[PET-MAD-S 1.6 (machine-learned potential)] Pd6BiTe2 (I4mm, tetragonal): single-crystal elastic constant C44 = 25.08 GPa, polycrystalline Poisson's ratio ν (Hill average) = 0.385, longitudinal wave velocity of the polycrystalline aggregate = 3.467 km s⁻¹, shear sound speed (polycrystalline) = 1.500 km s⁻¹, θD^el = 186.8 K
[PBEsol] La2RuAlO6 (R-3, rhombohedral): magnetic moment per atom = 0.10 μB per atom
[LDA] Ti2TaMoS8 (Pmm2, orthorhombic): electronic density of states near the Fermi level (within about 0.4 eV) = 0.487 states/eV per atom
[r2SCAN] Mo4Ir (I4/m): average volume per atom = 15.4 Å3/atom
[PBEsol] Y3In2N5 (Immm, orthorhombic) (remark: doubtful): mean electronic dielectric constant ε∞ = 10.29, static refractive index n(0) averaged over directions = 3.208
[MACE-MPA-0 (machine-learned potential)] La4Pd3Rh (P-1, triclinic), (001) plane strained biaxially by -2%: average volume per atom = 25.2 Å3/atom
[PBEsol] Ti3Co2Cu2 (I4/mmm, tetragonal), pressure: 3 GPa: average volume per atom = 12.6 Å3/atom
[PBEsol] Ba2MnTeO6 (I4/mmm) (remark: not the ground state): magnetic moment per atom = 0.50 μB per atom
[r2SCAN] Ca2MnRh3 (R-3m, rhombohedral): magnetic moment per atom = 0.00 μB per atom
[r2SCAN] Al3NbO7 (Pnma, orthorhombic) (remark: doubtful): hole effective mass (harmonic mean over directions) = 4.011 m₀
[HSE06+D3(BJ)] BiTaTe4 (C2/m, monoclinic): electronic density of states near the Fermi level (within about 0.2 eV) = 0.189 states/eV per atom
[r2SCAN] Zr2HfCu3 (P4/mmm) (remark: doubtful: the cells may be in different spin or electronic states, so their differences needn't come from the stated change): electronic density of states near the Fermi level (within about 0.2 eV) = 1.374 states/eV per atom
[HSE06] In6GaBi (P4/mmm, tetragonal) (remark: doubtful: it includes the strain energy of another functional's geometry): formation energy = 0.03 eV per atom
[vdW-DF3-opt2] ordered In0.2Al0.8Sb0.4As0.6 (I-4m2, tetragonal): average volume per atom = 26.6 Å3/atom
[PBEsol] L10 TiIr: formation energy = -0.86 eV per atom
[PBEsol] Mg2SnCdS4 (C2/m, monoclinic), at the lattice parameters of Mg2SnCdSe4: θD^el = 285.3 K
[PBEsol] copper indium telluride (Pmn2_1, orthorhombic), (001) plane strained biaxially by -3%: average volume per atom = 29.0 Å3/atom; vs measured: unstrained CuInTe2 (I-42d): volume = 29.33 Å³/atom (diffraction)
[HSE06] Ti4MnMoNi2 (P4/mmm, tetragonal): K0 = 176 GPa
[HSE06] Pb2AlTaO6 (P4/mmm, tetragonal): strong-absorption edge at α = 10 × 10⁴ cm⁻¹ = 4.400 eV, reflectance (589 nm) = 17.63 %, refractive index at a wavelength of 589 nm = 2.448, Im(ñ) at 589 nm = 0.000, refractive index at a wavelength of 193 nm = 2.463, Im(ñ) at 193 nm = 2.029
[r2SCAN] Sc2IrNi2Pt (P1): ρ_calc = 10.87 g cm⁻³, average nearest-neighbor distance = 2.572 angstrom, length of lattice vector a = 4.928 angstrom, unit-cell edge length b = 5.041 angstrom, unit cell dimension c = 8.636 angstrom
[PBEsol] Co3PtNi2 (I4_1/amd, tetragonal), (001) plane strained biaxially by -1.2%: electronic density of states near the Fermi level (within about 0.4 eV) = 1.194 states/eV per atom, spin polarisation in the vicinity of the Fermi level = -60.24 %, highest spin magnetic moment among all atomic sites = 1.697 μB, strain energy = 3.281 meV per atom, average in-plane normal stress (+ tensile, − compressive) = -3.655 GPa
[vdW-DF-cx] Ti8CdCu3 (C2/m, monoclinic), uniaxial strain ∥ [001]: +2.4%: electronic density of states near the Fermi level (within about 0.4 eV) = 0.922 states/eV per atom
[PET-OMat-S (machine-learned potential)] LuPt2Al2 (P4/nmm, tetragonal), uniaxial strain ∥ [110]: +2%: strain energy = 2.504 meV per atom, uniaxial stress σ (positive in tension) = 2.058 GPa
[MACE-MPA-0 (machine-learned potential)] NbGeC2 (P3m1, trigonal), (0001) plane strained biaxially by +1%: average volume per atom = 13.3 Å3/atom